Relaxed structures from a DFT study of interstitial Al in Si2ON2 (Cmc21)

They can include metastable forms and reference structures, such as a clean host or a free molecule. Learned potentials proposed many of the starting structures, and made any amorphous part.

A periodic cell (AlN32O16Si32, charge +3), relaxed in r2SCAN with forces of up to 0.14 eV/Å left:
81
Lattice="8.8846 -5.5009 0 -8.8846 -5.5009 0 0 -5.5009 -9.712" pbc="T T T"
Si -7.298 -10.174 -9.692
Si 7.271 -10.174 -9.693
O -4.449 -12.588 -9.451
O 4.423 -12.59 -9.45
O -0.013 -9.834 -9.49
O -0.013 -15.278 -9.055
N -2.52 -14.41 -8.962
N 2.493 -14.409 -8.962
N -6.953 -11.693 -8.978
N -1.933 -11.692 -8.981
N 1.906 -11.692 -8.981
N 6.926 -11.692 -8.978
N -2.511 -8.942 -8.966
N 2.485 -8.941 -8.966
Si -1.612 -11.892 -7.321
Si 1.585 -11.892 -7.321
Si -5.917 -9.054 -7.322
Si -2.828 -9.121 -7.295
Si 2.801 -9.12 -7.294
Si 5.889 -9.054 -7.323
Si -1.585 -6.382 -7.327
Si 1.557 -6.381 -7.327
Al -0.013 -14.701 -7.145
O -0.014 -12.694 -7.145
O -4.408 -9.51 -7.007
O 4.38 -9.511 -7.007
O -0.014 -6.641 -7.047
N -7.149 -10.188 -6.651
N 7.122 -10.188 -6.651
N -1.838 -10.363 -6.558
N 1.81 -10.363 -6.557
N -2.572 -13.08 -6.534
N 2.545 -13.079 -6.534
N -2.518 -7.573 -6.545
N 2.491 -7.572 -6.545
Si -2.851 -7.432 -4.857
Si 2.825 -7.432 -4.857
Si -1.608 -4.633 -4.851
Si 1.582 -4.632 -4.85
O -0.013 -4.142 -4.881
Si -1.565 -10.199 -4.848
Si 1.538 -10.199 -4.847
Si -5.976 -7.404 -4.839
Si 5.949 -7.405 -4.839
O -4.412 -7.066 -4.604
O 4.385 -7.068 -4.604
O -0.013 -9.874 -4.549
N -1.893 -6.163 -4.156
N 1.867 -6.163 -4.156
N -1.967 -11.699 -4.098
N 1.94 -11.699 -4.098
N -6.343 -8.94 -4.12
N -2.496 -8.946 -4.123
N 2.468 -8.945 -4.122
N 6.317 -8.94 -4.12
Si -2.846 -9.087 -2.44
Si 2.819 -9.088 -2.44
Si -7.339 -6.355 -2.423
Si 7.311 -6.355 -2.423
Si -1.579 -6.317 -2.448
Si 1.552 -6.316 -2.448
Si -2.937 -3.591 -2.428
Si 2.909 -3.59 -2.427
O -4.41 -9.442 -2.172
O 4.382 -9.443 -2.173
O 8.871 -6.73 -2.184
O -0.014 -6.637 -2.191
N -1.858 -10.301 -1.661
N 1.83 -10.301 -1.661
N -6.362 -7.571 -1.69
N -2.511 -7.561 -1.709
N 2.484 -7.56 -1.709
N 6.334 -7.571 -1.691
N -1.971 -4.814 -1.698
N 1.944 -4.814 -1.698
Si -2.891 -7.396 -0.047
Si 2.864 -7.396 -0.048
Si -1.577 -4.666 -0.029
Si 1.55 -4.666 -0.029
Si -2.903 -1.939 -0.02
Si 2.876 -1.939 -0.019

A periodic cell (AlN32O16Si32, charge +1), relaxed in r2SCAN with forces of up to 0.14 eV/Å left:
81
Lattice="8.8846 -5.5009 0 -8.8846 -5.5009 0 0 -5.5009 -9.712" pbc="T T T"
Al -0.001 -13.141 -9.65
Si -2.893 -12.936 -9.7
Si 2.894 -12.936 -9.699
Si -7.283 -10.234 -9.681
Si -1.592 -10.166 -9.699
Si 1.593 -10.166 -9.699
Si 7.284 -10.233 -9.681
Si -2.868 -7.445 -9.694
Si 2.869 -7.444 -9.694
O 0.001 -9.94 -9.459
O 0.001 -15.561 -9.358
O -4.447 -12.632 -9.447
O 4.449 -12.633 -9.446
N -2.456 -14.431 -8.932
N 2.457 -14.432 -8.932
N -6.892 -11.706 -8.913
N -1.998 -11.67 -8.925
N 2 -11.669 -8.924
N 6.893 -11.706 -8.914
N -2.484 -8.936 -8.925
N 2.486 -8.936 -8.926
Si -6.024 -9.085 -7.254
Si -2.873 -9.076 -7.255
Si 2.873 -9.077 -7.256
Si 6.024 -9.085 -7.254
Si -1.574 -6.339 -7.252
Si 1.575 -6.34 -7.252
Si -1.603 -11.813 -7.244
Si 1.604 -11.813 -7.244
O 0 -12.163 -7.144
O -4.449 -9.407 -7.04
O 4.449 -9.409 -7.04
O 0 -6.674 -7.03
N -2.491 -13.074 -6.5
N 2.49 -13.074 -6.498
N -6.953 -10.32 -6.511
N -1.942 -10.312 -6.494
N 1.942 -10.312 -6.494
N 6.954 -10.32 -6.51
N -2.505 -7.573 -6.5
N 2.506 -7.573 -6.499
Si -1.571 -10.166 -4.82
Si 1.571 -10.166 -4.82
Si -6.016 -7.42 -4.825
Si -2.88 -7.424 -4.834
Si 2.881 -7.423 -4.834
Si 6.017 -7.42 -4.826
Si -1.571 -4.663 -4.838
Si 1.572 -4.664 -4.838
O 0 -9.843 -4.576
O -4.447 -7.092 -4.581
O 4.448 -7.092 -4.58
O 0.001 -4.343 -4.577
N -1.938 -11.682 -4.078
N 1.939 -11.682 -4.077
N -6.379 -8.933 -4.081
N -2.497 -8.928 -4.072
N 2.498 -8.928 -4.072
N 6.38 -8.933 -4.08
N -1.96 -6.174 -4.095
N 1.961 -6.174 -4.095
Si -2.858 -9.083 -2.404
Si 2.858 -9.083 -2.404
Si -7.318 -6.338 -2.408
Si -1.598 -6.301 -2.437
Si 1.599 -6.301 -2.437
Si 7.317 -6.338 -2.408
Si -2.885 -3.571 -2.412
Si 2.886 -3.571 -2.412
O 0 -12.171 -2.151
O 0 -6.592 -2.223
O -4.429 -9.389 -2.139
O 4.429 -9.389 -2.14
N -6.385 -7.57 -1.652
N -2.474 -7.564 -1.651
N 6.385 -7.57 -1.653
N -1.966 -4.814 -1.653
N 1.967 -4.815 -1.653
N -1.93 -10.323 -1.645
N 1.931 -10.323 -1.646
N 2.475 -7.564 -1.65

A periodic cell (AlN32O16Si32, charge +1), relaxed in r2SCAN with forces of up to 0.23 eV/Å left:
81
Lattice="8.8846 -5.5009 0 -8.8846 -5.5009 0 0 -5.5009 -9.712" pbc="T T T"
Si 2.811 -12.978 -9.699
Si -7.459 -10.14 -9.705
Si -1.529 -10.119 -9.7
Si -2.912 -7.446 -9.684
O -0.14 -15.184 -9.491
O -4.386 -12.362 -9.472
O 0.045 -9.722 -9.464
O 4.39 -12.823 -9.345
N -1.83 -11.655 -8.951
N 1.902 -11.693 -8.968
N 2.745 -9.049 -9.038
N 6.138 -8.932 -9.012
N 2.363 -14.434 -8.936
N 6.865 -11.651 -8.941
N -2.448 -8.911 -8.921
N 1.696 -6.128 -8.937
Si -1.576 -11.778 -7.257
Si 1.543 -11.821 -7.278
Si -6.072 -9.075 -7.287
Si -2.926 -9.053 -7.276
Si 2.84 -9.055 -7.263
Si -1.639 -6.305 -7.256
Si 1.464 -6.286 -7.28
Si 5.968 -9.031 -7.24
O -4.494 -9.41 -7.087
O -0.02 -12.128 -6.972
O 4.408 -9.402 -6.979
O -0.089 -6.643 -6.936
N 1.875 -10.279 -6.56
N 2.43 -7.546 -6.569
N -2.528 -13.025 -6.54
N 2.483 -13.046 -6.532
N -6.993 -10.3 -6.513
N -2.001 -10.284 -6.51
N 6.919 -10.263 -6.534
N -2.597 -7.528 -6.515
Si 1.477 -10.134 -4.877
Si -6.065 -7.372 -4.855
Si 2.812 -7.415 -4.883
Si 5.964 -7.392 -4.859
Si 1.555 -4.654 -4.852
Si -1.658 -10.127 -4.84
Si -2.946 -7.352 -4.842
Si -1.581 -4.621 -4.849
O 4.386 -7.104 -4.654
O -0.089 -9.778 -4.604
O -4.506 -6.994 -4.568
O -0.011 -4.301 -4.576
N 1.823 -11.656 -4.143
N -2.043 -11.633 -4.093
N -6.352 -8.93 -4.123
N -2.617 -8.888 -4.083
N 2.432 -8.916 -4.117
N 6.364 -8.89 -4.096
N 1.921 -6.167 -4.108
N -1.965 -6.137 -4.101
Si -7.432 -6.278 -2.46
Si 2.819 -9.087 -2.44
Si -2.878 -8.975 -2.408
Si -1.555 -6.259 -2.434
Si 1.59 -6.324 -2.439
Si 7.195 -6.302 -2.427
Si -2.925 -3.562 -2.425
Si 2.764 -3.471 -2.443
O -0.121 -12.075 -2.179
O 4.394 -9.449 -2.224
O 0.012 -6.577 -2.171
O -4.497 -9.215 -1.91
N -6.516 -7.509 -1.766
N -2.085 -10.294 -1.657
N 1.839 -10.279 -1.675
N 2.503 -7.56 -1.675
N -2.455 -7.505 -1.659
N 6.279 -7.539 -1.659
N -1.94 -4.761 -1.658
N 1.998 -4.815 -1.669
Si 4.323 -4.499 -0.058
Si -2.874 -7.273 -0.005
Al -6.033 -7.239 -0.039
Si 1.558 -4.686 -0.015
Si 7.234 -4.656 -0.005

A periodic cell (AlN32O16Si32, charge -5), relaxed in r2SCAN:
81
Lattice="8.8846 -5.5009 0 -8.8846 -5.5009 0 0 -5.5009 -9.712" pbc="T T T"
Si 2.801 -12.95 -9.654
Si -7.399 -10.239 -9.673
Si 7.221 -10.197 -9.688
Si 1.636 -10.118 -9.691
Si -2.897 -7.494 -9.672
Si -3.035 -12.853 -9.597
Si -5.753 -12.838 -9.553
O -0.079 -15.351 -9.492
O 0.05 -9.718 -9.516
O 4.4 -12.702 -9.438
N -1.706 -11.754 -9.095
N 2.64 -8.96 -9.051
N 6.898 -11.744 -8.952
N 6.284 -9.002 -8.986
N 1.813 -6.232 -8.968
N 2.407 -14.467 -8.921
N 1.9 -11.688 -8.937
N -2.508 -9.012 -8.94
Si -4.318 -12.429 -7.668
Si -1.809 -11.935 -7.343
Si 1.437 -11.805 -7.252
Si -2.903 -9.121 -7.262
Al 3.061 -9.114 -7.26
Si 5.74 -9.007 -7.288
Si 1.565 -6.409 -7.264
Si -1.609 -6.317 -7.262
Si -6.101 -9.09 -7.247
O -0.125 -12.085 -7.099
O -0.042 -6.65 -7.081
O -4.504 -9.209 -7.007
O 4.508 -10.035 -6.864
N 2.337 -13.105 -6.496
N -6.967 -10.362 -6.494
N -2.018 -10.363 -6.503
N 1.849 -10.374 -6.477
N 6.963 -10.338 -6.534
N -2.48 -7.616 -6.514
N 2.206 -7.678 -6.356
N 6.753 -7.815 -6.308
Si 1.506 -10.215 -4.854
Si -2.899 -7.456 -4.855
Si -1.588 -4.712 -4.889
Si -1.646 -10.24 -4.845
Si 2.816 -7.504 -4.826
Si 6.028 -7.54 -4.828
Si -6.087 -7.435 -4.848
Si 1.576 -4.719 -4.819
O -4.49 -7.144 -4.657
O -0.078 -9.931 -4.526
O 4.423 -7.299 -4.544
O -0.003 -4.447 -4.54
N -2.547 -8.973 -4.094
N -6.422 -8.948 -4.077
N -1.979 -6.228 -4.082
N -2.058 -11.719 -4.049
N 1.903 -11.711 -4.046
N 2.412 -8.988 -4.02
N 6.382 -9.025 -4.022
N 2.025 -6.189 -4.038
Si -2.874 -9.073 -2.391
Si 2.819 -9.136 -2.376
Si -7.357 -6.39 -2.369
Si -1.573 -6.397 -2.401
Si 7.229 -6.368 -2.401
Si 1.606 -6.339 -2.397
Si -2.896 -3.66 -2.385
Si 2.827 -3.542 -2.375
O -0.079 -12.155 -2.199
O -4.467 -9.361 -2.209
O 0.031 -6.643 -2.246
O 4.402 -9.443 -2.139
N -2.04 -10.392 -1.651
N -1.926 -4.86 -1.666
N 1.977 -4.861 -1.657
N 1.881 -10.354 -1.631
N -2.334 -7.678 -1.629
N -6.537 -7.626 -1.611
N 2.471 -7.614 -1.622
N 6.345 -7.638 -1.636
O -4.413 -6.771 -0.733
Si -1.488 -4.72 0

A periodic cell (AlN32O16Si32, charge -4, atomic moments summing to 0.5 μB), relaxed in r2SCAN with forces of up to 0.29 eV/Å left:
81
Lattice="8.8846 -5.5009 0 -8.8846 -5.5009 0 0 -5.5009 -9.712" pbc="T T T"
Si 2.804 -12.959 -9.657
Si -7.408 -10.232 -9.684
Si 7.225 -10.211 -9.695
Si 1.626 -10.137 -9.7
Si -2.901 -7.506 -9.673
Si -3.001 -12.865 -9.592
Si 3.047 -7.359 -9.599
O -0.089 -15.331 -9.494
O 0.049 -9.715 -9.51
O 4.402 -12.688 -9.422
N -1.662 -11.772 -9.1
N 2.642 -8.977 -9.054
N 1.753 -6.247 -8.993
N 2.418 -14.478 -8.923
N 6.909 -11.756 -8.947
N 1.887 -11.701 -8.936
N -2.517 -9.026 -8.941
N 6.292 -9.012 -8.946
Si -4.343 -12.085 -7.821
Si -1.786 -11.894 -7.352
Si 1.428 -11.826 -7.252
Si -2.922 -9.142 -7.264
Al 2.952 -9.106 -7.268
Si 5.972 -9.12 -7.25
Si -1.575 -6.377 -7.269
Si 1.584 -6.386 -7.276
Si -6.096 -9.088 -7.246
O -0.135 -12.114 -7.054
O -0.015 -6.662 -7.048
O -4.508 -9.116 -6.927
O 4.525 -9.632 -6.774
N 2.319 -13.108 -6.493
N -2.003 -10.359 -6.495
N 1.853 -10.392 -6.474
N -6.977 -10.349 -6.5
N -2.459 -7.635 -6.508
N -1.907 -4.888 -6.514
N 6.623 -7.769 -6.371
N 2.262 -7.644 -6.381
Si -2.905 -7.481 -4.855
Si -6.088 -7.443 -4.851
Si -1.634 -10.244 -4.836
Si 1.512 -10.22 -4.842
Si 2.819 -7.502 -4.829
Si 6.016 -7.542 -4.822
Si -1.582 -4.75 -4.844
Si 1.578 -4.724 -4.822
O -4.49 -7.136 -4.671
O 4.424 -7.28 -4.577
O -0.069 -9.93 -4.521
O -0.005 -4.457 -4.545
N -2.043 -11.738 -4.059
N -6.428 -8.952 -4.078
N -2.551 -8.99 -4.085
N -1.984 -6.255 -4.071
N 1.906 -11.717 -4.047
N 2.422 -8.986 -4.03
N 6.387 -9.031 -4.036
N 2.022 -6.195 -4.044
Si -2.887 -9.087 -2.387
Si 2.825 -9.142 -2.382
Si -7.37 -6.387 -2.375
Si -1.565 -6.422 -2.388
Si 1.608 -6.352 -2.402
Si 7.221 -6.382 -2.402
Si -2.895 -3.675 -2.389
Si 2.818 -3.553 -2.38
O -0.087 -12.154 -2.195
O 4.406 -9.468 -2.155
O -4.478 -9.367 -2.206
O 0.036 -6.668 -2.248
N -1.926 -4.877 -1.669
N 1.968 -4.87 -1.661
N -2.063 -10.409 -1.643
N 1.877 -10.355 -1.639
N -2.322 -7.705 -1.609
N 6.339 -7.652 -1.638
N -6.563 -7.636 -1.615
N 2.485 -7.619 -1.627
O -4.423 -6.886 -0.698
Si -1.486 -4.722 -0.006

A periodic cell (AlN32O16Si32, charge -3), relaxed in r2SCAN with forces of up to 0.28 eV/Å left:
81
Lattice="8.8846 -5.5009 0 -8.8846 -5.5009 0 0 -5.5009 -9.712" pbc="T T T"
Si 2.794 -12.965 -9.66
Si -7.331 -10.265 -9.672
Si 1.62 -10.157 -9.696
Si 7.274 -10.228 -9.707
Si -2.918 -7.485 -9.682
O -0.023 -15.453 -9.482
Si -2.911 -12.869 -9.541
O 0.072 -9.65 -9.513
O 4.385 -12.673 -9.435
N -1.572 -11.736 -9.156
N 2.66 -8.993 -9.059
N -2.508 -14.509 -8.963
N 6.888 -11.74 -8.953
N -2.514 -9.005 -8.955
N 2.444 -14.492 -8.921
N 1.857 -11.717 -8.934
N 1.933 -6.263 -8.929
Si -4.088 -12.245 -7.625
Si -1.765 -11.831 -7.398
Si -2.891 -9.105 -7.269
Al 2.956 -9.141 -7.255
Si 5.905 -9.112 -7.296
Si -1.593 -6.329 -7.276
Si 1.398 -11.862 -7.246
Si -6.078 -9.1 -7.242
Si 1.574 -6.414 -7.243
O -0.028 -6.654 -7.1
O -0.163 -12.223 -7.02
O -4.486 -9.185 -6.962
O 4.51 -9.768 -6.816
N 2.334 -13.124 -6.5
N -6.955 -10.376 -6.501
N 1.798 -10.407 -6.492
N -1.927 -10.296 -6.509
N 6.998 -10.318 -6.531
N -2.487 -7.583 -6.514
N 2.25 -7.677 -6.372
N 6.372 -7.655 -6.423
Si 1.498 -10.229 -4.851
Si -6.087 -7.458 -4.858
Si -2.913 -7.452 -4.855
Si -1.592 -4.717 -4.854
Si -1.623 -10.209 -4.835
Si 2.78 -7.517 -4.811
Si 5.962 -7.494 -4.795
Si 1.56 -4.739 -4.83
O -4.501 -7.138 -4.654
O -0.012 -4.429 -4.558
O -0.064 -9.922 -4.474
O 4.376 -7.244 -4.541
N -2.049 -11.709 -4.069
N 1.891 -11.736 -4.07
N -6.419 -8.979 -4.096
N -2.547 -8.957 -4.082
N 6.386 -8.983 -4.056
N -2.002 -6.215 -4.076
N 2.426 -9.015 -4.029
N 1.961 -6.217 -4.043
Si 2.835 -9.155 -2.383
Si -2.894 -9.063 -2.385
Si -7.38 -6.386 -2.413
Si -1.598 -6.383 -2.389
Si 1.563 -6.38 -2.397
Si 7.228 -6.353 -2.412
Si -2.887 -3.633 -2.402
Si 2.821 -3.614 -2.417
O -0.083 -12.165 -2.187
O 4.421 -9.458 -2.159
O -4.48 -9.39 -2.19
O -0.008 -6.698 -2.23
N -2.014 -10.363 -1.66
N -6.543 -7.655 -1.677
N 6.326 -7.609 -1.65
N 1.951 -4.892 -1.662
N -1.903 -4.821 -1.691
N 1.927 -10.4 -1.629
N -2.445 -7.626 -1.615
N 2.457 -7.641 -1.628
O -4.474 -6.85 -0.35
Si -1.458 -4.673 -0.031
Si 2.918 -1.953 -0.031

A periodic cell (AlN64O32Si64, charge -3), relaxed in r2SCAN with forces of up to 0.13 eV/Å left:
161
Lattice="-8.8846 0 9.712 8.8846 0 9.712 -8.8846 11.0019 0" pbc="T T T"
Si -2.896 3.598 0.013
N -6.313 7.581 0.757
Si -2.868 1.945 2.438
Si -1.598 4.714 2.43
Si -6.017 7.434 2.44
Si -10.444 10.189 2.424
Si -7.316 10.206 2.437
O -8.891 9.804 2.634
O -4.444 7.115 2.709
N -1.933 0.706 3.183
N 1.881 0.659 3.2
N -2.51 3.46 3.186
N -6.969 6.198 3.177
N -6.399 8.933 3.185
Si 1.555 0.834 4.835
Si -6.035 3.594 4.845
Si -11.757 9.09 4.831
Si -1.582 0.851 4.87
Si -2.879 3.6 4.869
Si -7.325 6.345 4.853
Si -1.579 6.344 4.868
Si -6.026 9.1 4.852
O -4.46 3.935 5.067
O -4.451 9.417 5.107
O -0.019 1.151 5.16
O -8.887 6.661 5.161
N -6.368 2.072 5.586
N -2.524 2.086 5.613
N -6.965 4.831 5.595
N -1.956 4.839 5.621
N -6.382 7.576 5.608
N -2.504 7.606 5.592
N -10.841 10.329 5.597
N -6.951 10.322 5.626
N 2.465 2.057 5.659
Si -6.027 1.94 7.278
Si 2.87 1.924 7.302
Si -2.862 1.979 7.32
Si -7.347 4.682 7.266
Si -1.573 4.674 7.318
Si 1.589 4.696 7.302
Si -6.016 7.423 7.283
Si -11.753 7.451 7.269
Si -2.863 7.452 7.267
Si -10.46 10.191 7.267
Si -7.311 10.177 7.288
O -4.448 1.639 7.514
O -8.928 4.4 7.511
O 0.021 4.388 7.492
O -4.437 7.123 7.515
O -8.887 9.85 7.527
O 4.448 1.605 7.563
N -6.947 0.678 8.014
N -1.94 0.685 8.014
N -6.496 3.418 7.99
N -10.852 6.212 8.05
N -6.951 6.187 8.036
N -1.89 6.248 7.981
N -11.38 8.949 8.032
N -6.391 8.93 8.048
N -2.508 8.968 8.027
N 1.97 0.669 8.06
N -2.436 3.432 8.077
N 2.497 3.438 8.062
N 1.986 6.193 8.058
O -4.462 4.186 9.392
Si -1.456 6.379 9.646
Si -1.554 0.829 9.687
Si 1.592 0.822 9.72
Si 7.344 0.85 9.723
Si -7.257 0.877 9.708
Si -5.973 3.612 9.65
Si 2.834 3.603 9.735
Si -7.315 6.312 9.721
Si -10.472 6.353 9.718
Si 1.593 6.384 9.717
Si -14.891 9.11 9.72
Si -11.745 9.103 9.708
Si -6.005 9.071 9.718
Si -2.855 9.083 9.708
O 0.026 1.124 9.934
Si -2.888 3.672 9.876
O -8.894 6.67 9.948
O 0.072 6.919 9.884
O -13.315 9.445 9.934
O -8.856 1.185 9.955
O 4.414 3.917 9.99
O -4.433 9.407 9.953
N -1.535 4.815 10.242
N -6.268 2.085 10.341
N -2.47 2.032 10.423
N -2.481 7.565 10.442
N -10.792 10.312 10.447
N 2.491 2.081 10.477
N 6.386 2.087 10.472
N -6.966 4.805 10.463
N 1.891 4.849 10.472
N -10.871 4.851 10.47
N -11.402 7.588 10.473
N -6.385 7.565 10.471
N -15.827 10.337 10.461
N -6.915 10.32 10.479
N -1.94 10.342 10.462
Si -4.059 4.281 11.815
Si -1.724 4.726 12.002
Al -5.868 1.955 12.14
Si -2.956 1.96 12.09
Si 1.464 4.688 12.145
Si -2.859 7.434 12.123
Si -10.45 10.229 12.132
Si -7.324 10.18 12.143
Si 2.85 1.947 12.15
Si -7.307 4.658 12.16
Si -6.021 7.437 12.153
Si -11.764 7.463 12.152
O -8.918 4.445 12.339
O 4.433 1.634 12.39
O -0.09 4.39 12.413
O -4.442 7.309 12.444
O -8.886 9.825 12.362
O -4.333 1.272 12.589
N -1.84 0.745 12.859
N 1.932 0.691 12.894
N 2.451 3.456 12.886
N -10.851 6.217 12.906
N -6.946 6.203 12.898
N -1.873 6.262 12.88
N -6.422 8.946 12.904
N -11.392 8.98 12.883
N -2.493 8.966 12.879
N -6.628 3.397 13.033
N -2.441 3.398 12.993
Si -1.562 0.863 14.535
Si -1.569 6.34 14.548
Si 1.573 0.837 14.572
Si -6.076 3.562 14.59
Si -2.886 3.569 14.616
Si -7.307 6.333 14.572
Si -11.762 9.12 14.555
Si -6.021 9.089 14.562
O -8.886 6.662 14.811
O -4.447 9.419 14.8
O 0.012 1.163 14.854
O -4.473 3.829 14.859
N -2.001 4.86 15.342
N -6.395 7.589 15.328
N -2.495 7.59 15.312
N -6.941 10.325 15.319
N -10.833 10.354 15.313
N -2.47 2.074 15.367
N -6.904 4.862 15.367
Si -2.865 1.931 17.018
Si -1.614 4.708 17
Si -6.012 7.44 16.995
Si -10.458 10.201 16.984
Si -7.315 10.181 16.993
O -4.438 7.122 17.224
O -8.89 9.847 17.221
N -1.925 0.702 17.766
N -2.526 3.458 17.766
N -6.386 8.943 17.755

A periodic cell (AlN32O16Si32, charge -2, atomic moments summing to 0.5 μB), relaxed in r2SCAN with forces of up to 0.24 eV/Å left:
81
Lattice="8.8846 -5.5009 0 -8.8846 -5.5009 0 0 -5.5009 -9.712" pbc="T T T"
Si 2.839 -12.969 -9.69
Si -7.362 -10.216 -9.711
Si -1.557 -10.223 -9.678
Si 7.274 -10.222 -9.692
Si -2.886 -7.482 -9.664
Si -3.027 -12.944 -9.57
O -0.042 -15.334 -9.494
O 0.007 -9.827 -9.47
O 4.421 -12.646 -9.443
N 2.584 -8.992 -9.096
N -1.855 -11.742 -8.959
N 1.903 -11.726 -8.957
N 1.788 -6.249 -8.997
N 2.492 -14.497 -8.944
N 6.952 -11.752 -8.927
N -2.528 -9 -8.911
N 6.336 -9.024 -8.936
Si -4.45 -12.109 -7.902
Si -1.601 -11.879 -7.26
Si 1.513 -11.849 -7.268
Si -6.042 -9.101 -7.257
Al 2.945 -9.146 -7.311
Si 5.995 -9.139 -7.251
Si 1.58 -6.37 -7.28
Si -2.886 -9.108 -7.23
Si -1.545 -6.367 -7.246
O -0.043 -12.241 -7.027
O 0.012 -6.717 -7.003
O -4.465 -9.182 -6.878
O 4.531 -9.628 -6.834
N 2.418 -13.101 -6.519
N -1.971 -10.364 -6.483
N 1.819 -10.374 -6.513
N -6.989 -10.335 -6.527
N -2.449 -7.608 -6.478
N 2.466 -7.57 -6.472
N -1.861 -4.852 -6.501
N 6.442 -7.649 -6.44
Si 1.513 -10.221 -4.868
Si -6.056 -7.454 -4.862
Si -1.624 -10.218 -4.804
Si -2.899 -7.462 -4.825
Si 2.833 -7.488 -4.839
Si 6 -7.505 -4.804
Si -1.571 -4.736 -4.816
Si 1.563 -4.726 -4.845
O 4.421 -7.208 -4.56
O -4.477 -7.121 -4.622
O -0.057 -9.905 -4.522
O -0.002 -4.421 -4.527
N -2.018 -11.727 -4.057
N 1.897 -11.727 -4.096
N -6.4 -8.978 -4.114
N -2.55 -8.975 -4.056
N 2.439 -8.987 -4.078
N 1.945 -6.228 -4.08
N 6.395 -8.998 -4.044
N -1.985 -6.233 -4.044
Si -2.914 -9.101 -2.368
Si 2.833 -9.139 -2.419
Si -7.379 -6.37 -2.436
Si -1.612 -6.414 -2.36
Si 1.547 -6.386 -2.423
Si 7.237 -6.376 -2.394
Si -2.891 -3.654 -2.385
Si 2.804 -3.611 -2.426
O -0.073 -12.158 -2.186
O 4.411 -9.453 -2.182
O -4.499 -9.407 -2.166
O -0.021 -6.72 -2.186
N 1.903 -10.368 -1.668
N -6.549 -7.644 -1.705
N 2.474 -7.626 -1.655
N 1.905 -4.886 -1.696
N -2.034 -10.392 -1.636
N -2.466 -7.662 -1.577
N 6.358 -7.642 -1.628
N -1.966 -4.881 -1.629
O -4.533 -6.758 -0.408
Si 1.583 -4.691 -0.016
Si 2.847 -1.933 -0.042

A periodic cell (AlN32O16Si32, charge -3), relaxed in HSE06:
81
Lattice="8.8846 -5.5009 0 -8.8846 -5.5009 0 0 -5.5009 -9.712" pbc="T T T"
Si 2.795 -12.963 -9.661
Si -7.326 -10.265 -9.672
Si 1.616 -10.157 -9.697
Si 7.28 -10.232 -9.707
Si -2.917 -7.487 -9.681
O -0.018 -15.459 -9.489
Si -2.918 -12.875 -9.527
O 0.068 -9.657 -9.524
O 4.386 -12.677 -9.443
N -1.579 -11.736 -9.158
N 2.649 -8.987 -9.059
N -2.495 -14.512 -8.963
N 6.888 -11.741 -8.951
N -2.509 -9.002 -8.952
N 2.441 -14.487 -8.92
N 1.862 -11.713 -8.933
N 1.94 -6.261 -8.928
Si -4.097 -12.252 -7.597
Si -1.765 -11.827 -7.402
Si -2.892 -9.113 -7.269
Al 2.965 -9.134 -7.258
Si 5.907 -9.109 -7.299
Si -1.594 -6.33 -7.273
Si 1.398 -11.859 -7.247
Si -6.077 -9.101 -7.242
Si 1.573 -6.413 -7.243
O -0.028 -6.649 -7.104
O -0.163 -12.213 -7.028
O -4.487 -9.193 -6.972
O 4.517 -9.765 -6.821
N 2.334 -13.124 -6.502
N 1.808 -10.405 -6.493
N -1.924 -10.3 -6.506
N 6.993 -10.319 -6.53
N -2.485 -7.591 -6.514
N 1.93 -4.876 -6.499
N 2.241 -7.679 -6.369
N 6.371 -7.65 -6.423
Si 1.499 -10.232 -4.854
Si -6.084 -7.458 -4.86
Si -2.911 -7.453 -4.855
Si -1.593 -4.721 -4.855
Si -1.62 -10.206 -4.834
Si 2.779 -7.513 -4.811
Si 5.961 -7.494 -4.794
Si 1.559 -4.736 -4.83
O -4.499 -7.145 -4.657
O -0.014 -4.434 -4.564
O -0.061 -9.929 -4.48
O 4.376 -7.25 -4.544
N -2.055 -11.704 -4.068
N 1.895 -11.734 -4.07
N -6.42 -8.977 -4.095
N -2.542 -8.955 -4.078
N 6.393 -8.981 -4.054
N -2.007 -6.215 -4.071
N 2.42 -9.012 -4.032
N 1.962 -6.213 -4.041
Si 2.834 -9.152 -2.386
Si -2.892 -9.061 -2.381
Si -7.379 -6.386 -2.415
Si -1.603 -6.384 -2.384
Si 1.559 -6.38 -2.395
Si 7.228 -6.352 -2.413
Si -2.889 -3.629 -2.403
Si 2.824 -3.615 -2.417
O -0.082 -12.158 -2.195
O 4.419 -9.45 -2.168
O -4.478 -9.383 -2.192
O -0.012 -6.688 -2.229
N -2.016 -10.365 -1.658
N -6.542 -7.655 -1.677
N 1.958 -4.894 -1.66
N -1.912 -4.822 -1.69
N 1.932 -10.402 -1.63
N -2.45 -7.625 -1.606
N 2.45 -7.643 -1.626
N 6.329 -7.609 -1.648
O -4.477 -6.867 -0.332
Si -1.463 -4.676 -0.032
Si 2.915 -1.953 -0.034
